Computed values

formula  symmetry  expt.  functional  result
C2FLuNa2O6  C2/c, no. 15  -  r²SCAN + SOC  r2SCAN-calculated gap including spin-orbit effects 5.52 eV
La3PtSi3  Imm2, no. 44  -  DFT-r2SCAN  electronic density of states N(EF) with SO coupling 0.58 per eV per atom; spin-orbit-corrected cohesive energy E_coh 5.35 eV atom⁻¹
F12MnSb2  P-1, no. 2  -  r²SCAN+U+rVV10  manganese electric field gradient (Vzz) -1.08 ×10²¹ V/m²; electric field gradient asymmetry η at the manganese nucleus 0.38; unsigned quadrupole coupling constant (QCC) of Mn 8.60 MHz; highest Mn NQR frequency 2.51 MHz; antimony electric field gradient (Vzz) 4.77 ×10²¹ V/m²; electric field gradient asymmetry η at the antimony nucleus 0.22
Br5SbTl2  C2, no. 5  -  r²SCAN+rVV10  me* (DOS) 3.2 m₀; effective density of states in the conduction band at 300 K 1.4e+20 cm⁻³; energy separation to the next conduction band 1.28 eV; hole effective mass mp* 0.98 m₀; hole DOS mass mdh 2.7 m₀; effective density of states in the valence band at 300 K 1.1e+20 cm⁻³
CuMoO4  Cmcm  -  r²SCAN+U  computed smallest valence-to-conduction band separation at the same k-point 2.16 eV
Br6HfPu  C2/m, no. 12  -  r²SCAN+rVV10 shifted to the HSE06 gap  refractive index n at 54° from [100] (λ = 589 nm) 1.66; 589 nm refractive index for polarization 35° off the c-axis 2.08; b-axis refractive index at 589 nm 2.08
Ag2BaY  P4/mmm, no. 123  -  DFT-r2SCAN  DOS(EF) 0.91 per eV per atom
BaAlSi  P63/mmc  -  DFT-r2SCAN  Ba 5d projected DOS at the Fermi level (states/eV per Ba atom) 0.77; Al 3p projected DOS at the Fermi level (states/eV per Al atom) 0.33; Si 3p projected DOS at the Fermi level (states/eV per Si atom) 0.17
In4MgSr2Zn3  P-4m2, no. 115  -  DFT-r2SCAN  ρ × λ (worst axis) 20.4 ×10⁻¹⁶ Ω m²
BaIn2Mg4  R-3m, no. 166  -  DFT-r2SCAN  L* (CIELAB colour) 84; CIE a* 0.00; b* value 0.00; chroma C* 1
Ca2Ge4Ir3  Cmce, no. 64  -  DFT-r2SCAN  DOS(EF) 0.57 per eV per atom
CsDy(C2O4)(SO4)·H2O  P21/c, no. 14  volume 13.48 Å³/atom (273 K, diffraction)  r²SCAN+rVV10  cell volume per atom 13.0 Å³/atom
AgCLa2Rh  P4/mmm, no. 123  -  DFT-r2SCAN  ε″ (interband, 0.5 eV) 38; ε″ (interband, 0.75 eV) 21; ε″ (interband, 1 eV) 19; ε″ (interband, 1.25 eV) 18; ε″ (interband, 1.5 eV) 19; ε″ (interband, 2 eV) 18
AlPd12Sb3  P4/mmm, no. 123  -  DFT-r2SCAN  heat of formation -0.43 eV atom⁻¹
Eu3Ga2  C2/c, no. 15  -  DFT-r2SCAN  C11 56.3 GPa; C12 21.8 GPa; C13 22.4 GPa; C22 48.9 GPa; C23 22.9 GPa; C33 64.5 GPa
Mg4Te3S  Pmn21  -  DFT-HSE06  computed band gap Eg 3.34 eV